CdSiN2 (I-42d), at 8 GPa | r2SCAN (remark: without LO-TO splitting) | ω_max(Γ) 963 1/cm
3R-AgGaO2, -1% strain applied along the [0001] axis | PBEsol | V/N 11.9 Å3/atom; vs measured: unstrained AgGaO2 (Pna21): volume 13.59 Å³/atom (293 K, diffraction)
La2NiAg (R3m) | PET-OMat-S (machine-learned potential) | V/N 28.0 Å3/atom
LaYPtPd (F-43m) | PBEsol | lowest zone-center optical phonon frequency (negative if imaginary) 42.20 1/cm
YTiPt (P4/nmm) | HSE06 | formation energy from the elements -0.97 eV/atom
RuOI2 (Immm) | HSE06+D3(BJ) | density of states within about 0.2 eV of the Fermi energy 0.334 states/eV per atom | average band velocity magnitude at E_F 6.711 10⁵ m/s
Cu2CoI4 (I-42m) | MACE-MPA-0 (machine-learned potential) | formation energy from the elements -0.25 eV/atom
SrLaPSe (R3m), (0001)-plane biaxial strain: -0.8% | r2SCAN | a 4.328 Å | c lattice constant 21.67 Å | calculated density 4.768 g/cm3 | average nearest-neighbor distance 3.030 Å | shortest Se–X distance (X in the first shell) 3.139 Å | longest Se–neighbour distance in the first coordination sphere 3.159 Å
RhSbSe (P213) | r2SCAN | formation energy from the elements -0.64 eV/atom
Ba2As (Fm-3m) | HSE06 | density of states within about 0.2 eV of the Fermi energy 0.455 states/eV per atom | average band velocity magnitude at E_F 5.406 10⁵ m/s
Ca2ZnSn (P4/mmm) | r2SCAN | a 5.232 Å | c lattice constant 3.867 Å | calculated density 4.146 g/cm3 | average nearest-neighbor distance 3.253 Å
MgZn4S4Te (R3m) | PBEsol | lowest zone-center optical phonon frequency (negative if imaginary) 32.87 1/cm
Rb2SrSnS4 (I-42m) | r2SCAN | formation energy from the elements -1.41 eV/atom
Ti3AlN2 (P63/mmc) | PBEsol | formation energy from the elements -1.51 eV/atom
Be2SeTe (P-4m2) | r²SCAN+D3(BJ)-ATM | V/N 19.6 Å3/atom
Sc2O2IBr (C2/m) | r²SCANh (remark: doubtful: it includes the strain energy of another functional's geometry) | E_mix (ref. ScOI and ScOBr, both C2/m) 12.84 meV per atom